PBEsol+U gives orthorhombic Cu3O4Sr (No. 65) (remark: doubtful) a largest single-site spin moment (m_max) of 0.586 μ_B. In experiments on Cu2S4SiSr (P3121) at ambient pressure, the band gap is 3.04 eV (powder, 295 K, diffuse reflectance). r²SCAN predicts that tetragonal Cu2S4SiSr (No. 112) (6 GPa) has a computed band gap Eg of 1.22 eV. optB86b-vdW gives cubic CoInMgZr (No. 216) an elastic modulus C44 of 66.80 GPa, a ν (Hill average) of 0.312, a longitudinal wave velocity of the polycrystalline aggregate of 4.924 km s⁻¹, a polycrystalline shear wave velocity of 2.575 km s⁻¹ and a θD from elastic constants of 334.0 K. r²SCAN gives rhombohedral Cd2S3SeSn2 (No. 166) (cell parameters taken from Pb2Sn2S3Se) a computed minimum vertical band gap of 0.706 eV. DFT-LDA gives Ca2TlGaN2 (P4mm) a formation energy from the elements of -0.76 eV per atom. MACE-MPA-0 (machine-learned potential) gives orthorhombic CoReTi4 (No. 65) (remark: without LO-TO splitting) a highest phonon wavenumber at q = 0 (without LO–TO splitting) of 270 1/cm. LAK predicts that CuPt-ordered GaInSb2 has a total energy with respect to the R-3m structure of -366.9 meV/atom. HSE06+D3(BJ) predicts that monoclinic C6H3Cl2NO2 (No. 11) (2 GPa) has a computed band gap Eg of 3.09 eV. MACE-MPA-0 (machine-learned potential) gives Cu2CdSiSe2Te2 (Fmm2) a compression modulus of 49 GPa. SevenNet-l3i5 (machine-learned potential) gives AgAu4PdSn2 (Pm) an atomic volume of 19.6 Å³ per atom. r²SCAN gives orthorhombic AsGaInP (No. 25) a lattice parameter a of 4.073 Å, a unit-cell parameter b of 4.082 Å, a c of 17.45 Å, a mass per unit volume of 4.988 g/cm^3 and a nearest-neighbor distance averaged over all atoms of 2.467 Å. r²SCAN gives a freestanding sheet of Cl2NbSe2 (uniaxial ΔL/L0 = +2% along the in-plane direction orthogonal to a shortest lattice vector) a CBM depth below vacuum of 4.16 eV. r²SCAN gives NaAgS (Cmme) an electron effective mass m* of 0.37 m_0. GGA-PBEsol gives Cu2AlBSe4 (I-4) a lattice parameter a of 5.382 Å, a c of 10.45 Å, a mass per unit volume of 5.277 g/cm^3 and a nearest-neighbor distance averaged over all atoms of 2.198 Å. GGA-PBEsol gives tetragonal AsIn5Sb4 (No. 82) a compression modulus of 45 GPa. r²SCAN predicts that orthorhombic MgO6Zn5 (No. 21) has a lattice parameter a of 4.557 Å, a unit-cell parameter b of 13.67 Å, a c of 4.568 Å, a mass per unit volume of 5.220 g/cm^3, a nearest-neighbor distance averaged over all atoms of 1.970 Å and a minimum distance from O to its nearest neighbors of 1.960 Å. GGA-PBEsol gives tetragonal FeMoTi6 (No. 139) (+1.5% uniaxial strain parallel to [001]) an electronic density of states near the Fermi level (within about 0.2 eV) of 1.367 states/eV per atom, a strain energy Es of 1.165 meV/atom and a uniaxial stress (tension positive) of 2.008 GPa. BLYP gives monoclinic CrHf2N4Nb (No. 12) (remark: doubtful: it includes the strain energy of another functional's geometry) a formation energy from the elements of -1.30 eV per atom. r²SCAN gives CsSn2Br5 (I4/mcm) (-1.5% uniaxial strain along [110]) a strain energy Es of 0.699 meV/atom and a uniaxial stress (tension positive) of -0.385 GPa. r2SCAN-L gives triclinic Cl12ReTe2 (No. 2) (-2.4% uniaxial strain parallel to [001]) a computed band gap Eg of 1.22 eV. r²SCAN predicts that cubic AgInSn (No. 216) (cell parameters taken from CuInSn) has a nearest-neighbor distance averaged over all atoms of 2.751 Å and an average Ag-site bond length (8 nearest neighbors) of 2.751 Å. PBEsol+D3(BJ) predicts that orthorhombic Cd3MgO4 (No. 65) (ordered P2/m structure) (remark: doubtful: it includes the strain energy of another functional's geometry) has a total-energy difference E − E(ordered Cmmm) of 0.005 meV/atom. M06-SX gives triclinic Hg2SiTe4 (No. 1) a computed band gap Eg of 1.22 eV. GGA-PBEsol predicts that Y3Ru2Zn4 (C2/m) (+3% biaxial strain in the (001) plane) has an atomic volume of 19.2 Å³ per atom.